Computed values

We ran r2SCAN, Reuss's bound, as under hydrostatic pressure on calcite (calcium carbonate) and found that its bulk modulus B is 79 GPa. In experiments on CaCO3 (R-3c), the bulk modulus is 76.8 GPa (calcite, isotropic polycrystalline average).
We ran SCAN on cubic lithium fluoride in Fm-3m and found that its volume per atom is 7.9 Å³/atom. Measurements on LiF (Fm-3m) find a volume of 8.17 Å³/atom (diffraction).
We ran r2SCAN on phenakite (beryllium silicate) and found that its lattice constant a is 12.465 angstrom and its lattice constant c is 8.241 angstrom. Experimentally, it has a = 12.472, c = 8.252 Å (phenacite).
We ran LDA on hexagonal Pt₂B in P6₃/mmc and found that its total magnetic moment per atom is 0.00 μ_B/atom.
We ran r2SCAN, corrected for spin-orbit coupling on TaMn₂ Laves phase and found that its formation energy from the elements is -0.10 eV per atom. In experiments on it, the formation enthalpy is -43.51 kJ/mol, or -0.1503 eV/atom (C14 Laves, MgZn2-type, high-temperature direct synthesis calorimetry).
When LiNiPO4 in Pnma is calculated with LDA, the top Γ-point phonon frequency ν_max with the long-range dipole-dipole (LO-TO) correction is 1135 cm⁻¹.
We ran PBEsol on marcasite chromium diantimonide and found that its longitudinal velocity of sound is 4.51 km/s, its shear-wave speed is 2.63 km/s and its θ_Debye is 308 K. In the lab, CrSb2 (Pnnm) shows a Debye temperature of 281 K (orthorhombic marcasite, single crystal, calorimetric, heat capacity).
We ran PBE on monoclinic Na₂CdGe₂S₆ in Cc and found that its volume per atom is 25.4 Å³/atom. Experimentally, Na2CdGe2S6 (Cc) has a volume of 23.99 Å³/atom (296 K, diffraction).
We ran r2SCAN on Magnéli phase V₅O₉ and found that its formation energy from the elements is -2.67 eV per atom. Experimentally, it has a formation enthalpy of -3380.4 kJ/mol (298 K).
We ran PBE0 on NiCO3 in R-3c and found that its Ni spin moment is 1.74 μB. Experimentally, it has an ordered moment of 1.9 μB (for Ni, at 4.5 K, by neutron diffraction, on a powder).
We ran B3LYP on tetragonal erbium phosphate in I4₁/amd (remark: 4f levels left out) and found that its calculated band gap is 8.23 eV.
We ran revPBE on alpha-GeTe in R3m and found that its lattice constant a is 4.250 angstrom and its lattice constant c is 11.202 angstrom. Experiment gives GeTe (R3m) a = 4.156, c = 10.663 Å (rhombohedral, hexagonal axes).
We ran r2SCAN+D4 on cubic YRh₂ in Fd-3m and found that its formation energy from the elements is -0.76 eV per atom. When it is measured, the formation enthalpy is -196 kJ/mol (by direct-synthesis calorimetry).
We ran r2SCAN+D4 on chromium germanium carbide MAX phase in P6₃/mmc and found that its total magnetic moment per atom is 0.12 μ_B/atom.
We ran DD-RSH-CAM with spin-orbit coupling on demicheleite-(I) (BiSI) in Pnma (on the r2SCAN+rVV10 structure) and found that its calculated minimum vertical gap between the valence and conduction bands is 1.93 eV. Measurements on it find a smallest direct gap of 1.63 eV (room-temperature photoluminescence peak).
When ZrSe3 in P21/m (on the r2SCAN+rVV10 structure) is calculated with G₀W₀@r2SCAN, the calculated band gap is 1.35 eV. Experimentally, it has an optical gap of 1.25 eV (ZrSe3 type).